DFT results

## rhombohedral Sn₃PtS₈ (R3̄m, #166), (0001) plane strained biaxially by +1.6%, remaining dimensions unchanged
vdW-DF results
energy relative to the unstrained cell: 3.344 meV/atom
mean in-plane stress, positive in tension: 1.286 GPa

## monoclinic Rb₆FeNiO₅ (Cm, #8)
r2SCAN meta-GGA results
largest spin moment on one atom: 3.450 μB

## B20 MnSi (P2₁3, #198)
DFT (PBEsol) results
density of states within about 0.2 eV of the Fermi level: 0.660 states/eV per atom
spin polarisation near the Fermi level: -47.21 %
largest spin moment on one atom: 1.020 μB
experiment: ordered moment 0.4 μB (B20, for Mn, approximate, low-temperature helical phase)

## fcc Ca
MEAM (force field) results
volume: 43.4 Å³ per atom
experiment: volume 43.34 Å³/atom (diffraction)

## Ti4Al2CO (P-3m1)
DFT (PBEsol) results
density of states at the Fermi level: 0.390 states/eV per atom

## rhombohedral CuInO₂ (R3̄m, #166), using the CuRhO₂ cell parameters
vdW-DF-cx results
calculated band gap: 0.92 eV

## cubic perovskite PbSnO₃
GW (G0W0 from PBEsol) results
calculated smallest direct gap: 3.934 eV
experiment: PbSnO3 (Fd-3m): band gap 2.8 eV (powder, UV-vis diffuse reflectance)

## rock-salt BP
DFT-LDA results
volume: 9.7 Å³ per atom
experiment: BP (F-43m): volume 11.68 Å³/atom (diffraction)

## orthorhombic Ca₂AgPb (Amm2, #38)
DFT (PBE) results
density of states within about 0.2 eV of the Fermi level: 0.461 states/eV per atom
mean Fermi velocity: 4.379 10⁵ m/s

## Nb₄AlC₃ MAX phase, uniaxial strain ε = -0.75% along [11̄00]
DFT (PBEsol) results
density of states within about 0.4 eV of the Fermi level: 0.287 states/eV per atom
energy relative to the unstrained cell: 0.873 meV/atom
uniaxial stress, positive in tension: -2.870 GPa

## orthorhombic LaScO3 (Pnma)
MACE-MPA-0 (machine-learned potential) results
volume: 13.5 Å³ per atom
experiment: volume 13.31 Å³/atom (diffraction)

## tetragonal MgCdPb₂O₄ (P4mm, #99)
DFT-LDA results
mean electron mass: 0.58 electron masses

## HfTi3O8 (P2/c), P2/c order with 25% unlike pairs
HSE03 results
remark: doubtful: it includes the strain energy of another functional's geometry
energy relative to the C222 order: -1.466 meV/atom

## tetragonal Ta₅Ge₃ (I4/mcm, #140)
DFT (PBEsol) results
density of states within about 0.4 eV of the Fermi level: 0.391 states/eV per atom

## monoclinic ZrI₄ (P2/c, #13), uniaxial strain ε = -2.4% along [100]
PET-OMAD-S+D3(BJ) (machine-learned potential) results
volume: 35.0 Å³ per atom

## FeTe, two-dimensional (2D) nanosheet
DFT (PBEsol) results
net moment: 0.94 μB per atom

## Y3Sc4N7 (R-3m), R-3m order with 29% unlike pairs
DFT (PBE) results
density: 5.011 g/cm³
mean distance to the nearest neighbour: 2.332 Å
lattice constant a: 3.317 Å
lattice constant c: 56.82 Å

## orthorhombic PbHgSSe (Pmm2, #25), at 1.5 GPa
PET-OMat-S (machine-learned potential) results
volume: 26.9 Å³ per atom

## tetragonal MoGeSi (I4mm, #107)
PET-OMAD-S (machine-learned potential) results
volume: 14.0 Å³ per atom

## tetragonal Al₂AsSb (P4/mmm, #123), at 4 GPa
TPSS results
remark: doubtful
mean Fermi velocity: 6.215 10⁵ m/s

## hexagonal BiTeBr (P6₃mc, #186)
PET-MAD-S 1.6+D3(BJ) (machine-learned potential) results
remark: without LO-TO splitting
top optical phonon: 164 cm⁻¹
experiment: BiTeBr (ambient-pressure layered phase, BiTeI type, P3m1): highest zone-centre phonon 152 cm⁻¹ (single crystal, 300 K, Raman spectroscopy)

## trigonal Mg₃Sb₂ (P3̄m1, #164), using the Mg₃Bi₂ cell parameters
DFT-LDA results
elastic constant C44: 10.12 GPa
Poisson's ratio (Hill average): 0.331
longitudinal speed of sound in a polycrystal: 3.676 km/s
transverse speed of sound in a polycrystal: 1.847 km/s
elastic Debye temperature: 205.1 K
experiment: unstrained Mg3Sb2 (P-3m1): longitudinal speed of sound 3.79 km/s, transverse speed of sound 1.98 km/s, Debye temperature 241 K (single crystal, calorimetric, T^3 term of low-temperature heat capacity)

## tetragonal HfZr₃O₈ (P4̄m2, #115)
DFT (PBE) results
calculated band gap: 4.13 eV

## orthorhombic Al₅B₂P₇ (Imm2, #44), (001) plane strained biaxially by +3%, remaining dimensions unchanged
DFT (PBEsol) results
hole mass (harmonic mean over directions): 0.295 m_e
energy relative to the unstrained cell: 20.70 meV/atom
mean in-plane stress, positive in tension: 5.954 GPa